Cr2In (space group I4/mmm) by LDA (remark: doubtful: it includes the strain energy of another functional's geometry) => formation enthalpy 0.26 eV/atom
NiMn (space group P4/mmm), Hg substituting for Ni, 1 in 18 by r²SCAN+rVV10 => electronic DOS in a window of about ±0.4 eV centered on the Fermi energy 0.542 states/eV per atom, net spin magnetic moment per cell 0.000 μ_B, largest local spin magnetic moment μ_spin 3.617 μ_B
Ti3Co3GeSi2 (space group P-6) by PBEsol => electronic DOS in a window of about ±0.4 eV centered on the Fermi energy 0.749 states/eV per atom
tantalum pentoxide(010) slab (space group Cmmm), d_slab = 6.5 Å by vdW-DF-cx => computed band-gap energy 1.79 eV; vs measured: bulk Ta2O5 (Amm2): band gap = 4.0 eV (powder, diffuse reflectance)
NaAgTiWO6 (space group R3) by PBE => Γ-point frequency of the computational cell's topmost phonon branch 888.3 cm-1, mixing enthalpy with respect to R3 Na2TiWO6 and R3 Ag2TiWO6 0.208 meV atom⁻¹, Hill shear modulus 28.94 GPa, isotropic Young's modulus in the Voigt–Reuss–Hill (VRH) scheme 80.10 GPa, second-order elastic constant C11 195.7 GPa, second-order elastic constant C12 96.16 GPa
niobium(111) slab (space group Im-3m), d_slab = 8.5 Å by PBEsol => computed band-gap energy 0.00 eV; vs measured: bulk Nb (Im-3m): band gap = 0 eV (a metal, no gap)
Sc3AlN4 (space group R-3m) by HSE03 => computed band-gap energy 1.03 eV
SnPbSi2O8 (space group Pm) by PBE => effective mass of electrons 0.29 mₑ
HfTiS2Se2 (space group P2/m) by r²SCAN (remark: doubtful: it includes the strain energy of another functional's geometry) => formation enthalpy -1.50 eV/atom
zincblende hafnium carbide(110) slab (space group F-43m), d_slab = 8.8 Å by r²SCAN => ionization potential (IP) 3.10 eV
Ge3Si3N8 (space group Pm), neutral Si vacancy (site 3 of 3), 28-atom cell, from the pure elements by PBEsol (remark: doubtful: the run may have ended in a false, metastable or unconverged electronic or spin state) => defect formation enthalpy ΔH_f 11.71 eV
CoFe(100) slab (space group Cmmm), d_slab = 8.3 Å by LDA (VWN) => electronic DOS in a window of about ±0.2 eV centered on the Fermi energy 1.099 states/eV per atom, spin polarization around the Fermi energy -68.50 %, largest local spin magnetic moment μ_spin 2.808 μ_B
InGaZnO4 (space group R3m), (11-20) surface, 8.2 Å film by r²SCAN => conduction band minimum below the vacuum level 4.33 eV
HfZr3(11-20) slab (space group P-6m2), d_slab = 6.4 Å by r²SCAN (remark: doubtful: it includes the strain energy of another functional's geometry) => surface energy γ 1.86 J m-2
alpha-cristobalite GeO2 (space group P41212), (001) surface, 7.3 Å film by PBEsol => ionization potential (IP) 8.13 eV
Sn2SiGe3(11-20) slab (space group P3m1), 8.4 Å layer with hydrogen surface passivation by MACE-MPA-0 (machine-learned potential) => E_surf with the bulk solid and H2 molecules as reference states 0.243 J m-2
InGa2AlAs4 (space group R3m), neutral In vacancy, 32-atom cell by PBE => average outward movement of the atoms coordinating the defect site -0.321 Å, maximum host-atom displacement 0.391 Å
CrW3C2N2 (space group Fmm2), neutral W-site vacancy (V_W) (next to 4 C and 2 N), biaxially strained by -2.4% in the (001) plane (ordered-cell indices), supercell of 24 atoms, chemical potentials of the pure elements by r²SCAN (remark: doubtful: it includes the strain energy of another functional's geometry) => defect formation enthalpy ΔH_f 2.99 eV
hexagonal gadolinium chloride(0001) slab, d_slab = 8.1 Å by revPBE => largest local spin magnetic moment μ_spin 6.929 μ_B
InSb3Se2Te4 (space group Cm) by PBE => lattice parameter along the a axis 21.11 Å, b 4.249 Å, lattice constant c 7.318 Å, density ρ 5.850 g/cm3, avg. NN distance r_NN 2.898 Å, ∠(a, c) of the conventional cell 96.50 deg
GaAlN2(010) slab (space group Cm), d_slab = 7.9 Å by PBEsol => computed band-gap energy 2.22 eV
antimony (space group Im-3m) by PBEsol => computed band-gap energy 0.00 eV; vs measured: Sb (amorphous): band gap = 0.1 eV
SnGeSb4Te8 (space group C2/m), neutral Sb-on-Te antisite defect (Sb_Te) (site 1 of 4), 42-atom supercell, elemental reference states by LDA (remark: doubtful: it includes the strain energy of another functional's geometry) => defect formation enthalpy ΔH_f 0.58 eV
TiW2(001) slab (space group Fmmm), d_slab = 20.0 Å by LDA => electronic DOS in a window of about ±0.2 eV centered on the Fermi energy 1.002 states/eV per atom
HfPtSi (space group F-43m) by PBE0 => computed widest gap in the density of states around E_F 2.341 eV, computed energy gap between occupied and unoccupied states 2.341 eV
NaLiNb2O6 (space group R3), Zn dopant on a Li site (Zn_Li), 1 out of 4 by PBEsol => lattice parameter along the a axis 5.336 Å, lattice constant c 13.77 Å, ⟨d⟩ from the doped site to its 6 NNs 2.194 Å, ΔV/V (per-atom volumes) -0.395 %
CoPdNi6Ge4Si4 (space group Cm) by PBE => volume per atom 13.3 Å^3/atom
monoclinic HfO2 (space group P21/c), (010) surface, 10.3 Å film by HSE06@PBE => ionization potential (IP) 4.85 eV
indium bismuthide(110) slab (space group F-43m), d_slab = 4.8 Å by PBE => ionization potential (IP) 4.41 eV
PtTl2 (space group I4/mcm), neutral H at an interstitial site (H_i), 24-atom host supercell, Tl-rich regime by PET-OMat-S (machine-learned potential) => defect formation enthalpy ΔH_f 0.16 eV
Li8Se3SO16 (space group P1) by SevenNet-0 (machine-learned potential) => Hill shear modulus 15.39 GPa, isotropic Young's modulus in the Voigt–Reuss–Hill (VRH) scheme 40.22 GPa, Γ-point frequency of the computational cell's topmost phonon branch 1069 cm-1, mixing enthalpy with respect to P21/c Li2SO4 and P21/c Li2SeO4 2.228 meV atom⁻¹, Poisson's ratio (Voigt–Reuss–Hill average) 0.306, polycrystalline P-wave velocity 4.625 km s⁻¹
SnGeO4 (space group P-421m), (100) surface, 4.6 Å film by PBEsol => avg. NN distance r_NN 1.809 Å, film thickness measured between the outermost atomic centers 4.492 Å, min. internuclear distance 1.741 Å